{"compound": "L21 AlCo2Ta", "method": "optB88-vdW", "calculated band gap [eV]": 0.00}
{"compound": "Ge", "space_group": "#166", "method": "hybrid DFT (HSE06)", "remark": "doubtful", "volume [Å³ per atom]": 19.1, "experiment": "Ge (Fd-3m): volume = 22.64 Å³/atom (298 K, diffraction)"}
{"compound": "ordered Ta0.25Nb0.75Mo", "space_group": "#25", "method": "hybrid DFT (HSE06)", "calculated band gap [eV]": 0.00}
{"compound": "InGa3Te2S2", "space_group": "P3m1", "system": "at 6 GPa", "method": "DFT-LDA", "volume [Å³ per atom]": 22.6}
{"compound": "Mg3Te2S", "space_group": "#9", "system": "P = 1 GPa", "method": "MACE-MPA-0 (machine-learned potential)", "volume [Å³ per atom]": 29.7}
{"compound": "InTl3Ba4P4", "space_group": "#8", "method": "DFT (PBEsol)", "volume [Å³ per atom]": 30.8}
{"compound": "C2F6S", "space_group": "#11", "system": "P = 1 GPa", "method": "r2SCAN+D3(BJ)", "longest distance from F to its first shell of neighbours [Å]": 1.569, "change in volume [%]": -7.273}
{"compound": "ScSr2O4", "space_group": "#139", "method": "DFT-LDA", "volume [Å³ per atom]": 14.3}
{"compound": "BaGe2F6", "space_group": "Immm", "method": "DFT (r2SCAN)", "electron effective mass [electron masses]": 1.35}
{"compound": "Hg2Pb3Se5", "space_group": "#160", "method": "DFT (PBEsol)", "hole mass (harmonic mean over directions) [m_e]": 0.519}
{"compound": "ordered Mg0.8Hg0.2S0.4Se0.6", "space_group": "#160", "method": "M06-SX", "calculated band gap [eV]": 1.90}
{"compound": "Mg4ZnO5", "space_group": "R-3m", "method": "DFT (PBEsol)", "elastic constant C13 [GPa]": 79.12, "elastic constant C33 [GPa]": 340.1, "elastic constant C44 [GPa]": 93.13, "Poisson's ratio (Hill average)": 0.233, "longitudinal speed of sound in a polycrystal [km/s]": 8.507, "transverse speed of sound in a polycrystal [km/s]": 5.021}
{"compound": "AlGa2Tl2As5", "space_group": "#119", "method": "PET-OMAD-S (machine-learned potential)", "volume [Å³ per atom]": 25.5}
{"compound": "Ga3In3Sb2AsP3", "space_group": "#8", "method": "hybrid DFT (HSE06)", "formation energy [eV per atom]": -0.29}
{"compound": "CuFeN", "space_group": "#129", "method": "hybrid DFT (HSE06)", "remark": "doubtful", "elastic constant C44 [GPa]": 50.01, "Poisson's ratio (Hill average)": 0.302, "longitudinal speed of sound in a polycrystal [km/s]": 5.872, "transverse speed of sound in a polycrystal [km/s]": 3.129, "elastic Debye temperature [K]": 470.1}
{"compound": "ScAl3N4", "space_group": "Amm2", "system": "at 5 GPa", "method": "ωB97X", "calculated band gap [eV]": 9.22}
{"compound": "Sn2BeMgAs4", "space_group": "#82", "method": "DFT-LDA", "calculated band gap [eV]": 0.41}
{"compound": "MnFe", "space_group": "#221", "method": "PBEsol+DMFT", "largest lasting moment of a d shell in the paramagnet [μB]": 2.598, "largest instantaneous moment of a d shell [μB]": 3.066}
{"compound": "BiTa2K3O9", "space_group": "#164", "method": "hybrid DFT (HSE06)", "calculated band gap [eV]": 3.15}
{"compound": "Cu2MgSiS4", "space_group": "#121", "method": "DFT (r2SCAN)", "lattice constant a [Å]": 5.391, "lattice constant c [Å]": 10.23, "density [g/cm³]": 3.438, "mean distance to the nearest neighbour [Å]": 2.222, "shortest distance from Cu to its first shell of neighbours [Å]": 2.298, "longest distance from Cu to its first shell of neighbours [Å]": 2.298, "experiment": "Cu2MgSiS4 (phase not stated): density = 3.392 g/cm³ (X-ray density, orthorhombic)"}
{"compound": "Ru5Ti", "space_group": "#65", "method": "DFT-LDA", "density of states within about 0.2 eV of the Fermi level [states/eV per atom]": 1.071}
{"compound": "Al3PdMg3Ge2", "space_group": "#189", "method": "DFT (PBEsol)", "phonon-limited resistivity at 300 K [μΩ cm]": 13.1}
{"compound": "YHOSe", "space_group": "P21/m", "system": "-4.5% biaxial strain in the (001) plane", "method": "DFT (r2SCAN)", "calculated smallest direct gap [eV]": 2.853}
{"compound": "InGa2AlSb4", "space_group": "R3m", "method": "DFT (r2SCAN)", "formation energy [eV per atom]": -0.23}